First-principles data

## PbZnSSe (R3m)
PET-OMAD-S (machine-learned potential) results
volume: 27.0 Å³/atom

## Re1 S2 Se2 V1 (P3m1, No. 156)
PBE+D3(BJ) results
formation energy: -0.57 eV/atom

## CoAgAl (I4mm), +1.6% uniaxial strain along [001], other dimensions held
DFT-PBE results
mean Fermi velocity: 4.327 10⁵ m/s
energy relative to the unstrained cell: 1.516 meV/atom
uniaxial stress, positive in tension: 2.248 GPa

## RbNbO3 (Amm2), on the lattice of KNbO3
AM05 results
calculated band gap: 2.04 eV

## WCoGe (P-62m)
SevenNet-0 (machine-learned potential) results
lowest optical phonon at the zone centre (negative if imaginary): 40.29 cm⁻¹

## Ag1 Al4 Rh1 Ru2 (R-3m, No. 166)
DFT-PBE results
density: 7.701 g/cm³
mean distance to the nearest neighbour: 2.575 Å
lattice constant a: 4.298 Å
lattice constant c: 21.06 Å
mean distance from the Rh site to its 8 nearest neighbours: 2.584 Å

## Cd1 O2 Sn1 (P4mm, No. 99), at 2 GPa
SevenNet-0+D3(BJ) (machine-learned potential) results
volume: 15.1 Å³/atom

## O4 Ti1 V1 (P-42<sub>1</sub>m, No. 113)
DFT (LDA) results
remark: doubtful: it includes the strain energy of another functional's geometry
formation energy: -3.06 eV/atom

## PbSiGe2 (Ima2), C2 order
PET-OMAD-S (machine-learned potential) results
highest zone-centre vibration of the computed cell: 357.1 cm⁻¹
energy relative to the P-4m2 order: 12.39 meV/atom

## Cu3PTe4 (I-42m)
DFT-PBEsol results
volume: 25.0 Å³/atom

## Al1 Ga1 Mn2 (Pmmm, No. 47), spins alternating (100) planes
DFT-PBE results
net magnetic moment: 0.00 μB/atom

## Ag1 Al1 Ru1 W1 (F-43m, No. 216)
DFT-PBE results
mean Fermi velocity: 2.927 10⁵ m/s

## Fe1 Nb1 O6 Sn2 (Pmm2, No. 25), -0.8% uniaxial strain along [010]
rev-vdW-DF2 results
net magnetic moment: 0.50 μB/atom

## Ca1 O4 Zn3 (Amm2, No. 38)
DFT-PBEsol results
remark: doubtful: it relaxed to a cell whose proportions differ from the given one's by over 8%
mean electron effective mass: 0.20 m_e

## Pb2HfTiO6 (Pmm2)
DFT-r2SCAN results
lowest optical phonon at the zone centre (negative if imaginary): -28.60 cm⁻¹

## Ba2 O6 Pb1 Zr1 (P4/mmm, No. 123)
vdW-DF-cx results
calculated band gap: 1.08 eV

## Sc2 Se1 Te2 (R-3m, No. 166)
DFT (LDA) results
formation energy: -1.42 eV/atom

## wurtzite CdTe (P6<sub>3</sub>mc, No. 186)
DFT-PBEsol results
bulk modulus: 42 GPa
measured: CdTe (zincblende, F-43m): bulk modulus 42 GPa (powder, high-pressure XRD)

## Ga4 P1 Sb3 (Pmm2, No. 25)
DFT-PBEsol results
bulk modulus: 57 GPa

## V2WNb2C5 (R-3m), +2% biaxial strain in the (0001) plane
DFT-PBE results
calculated band gap: 0.00 eV

## Al2 Lu1 O6 Sc1 (Pmma, No. 51), at 2 GPa
DFT-PBEsol results
hole mass (harmonic mean over directions): 1.214 m_e

## Bi2 Te3 (R-3m, No. 166)
CHGNet 0.3.0+D3(BJ) (machine-learned potential) results
volume: 33.5 Å³/atom
measured: volume 33.95 Å³/atom (diffraction)

## In4 S1 Se1 Te2 (P3m1, No. 156), +1.5% biaxial strain in the (0001) plane
vdW-DF-C09 results
volume: 32.1 Å³/atom

## Ba2 O6 Ti1 Zr1 (P4mm, No. 99)
DFT-PBE results
remark: doubtful
mean electron effective mass: 0.72 m_e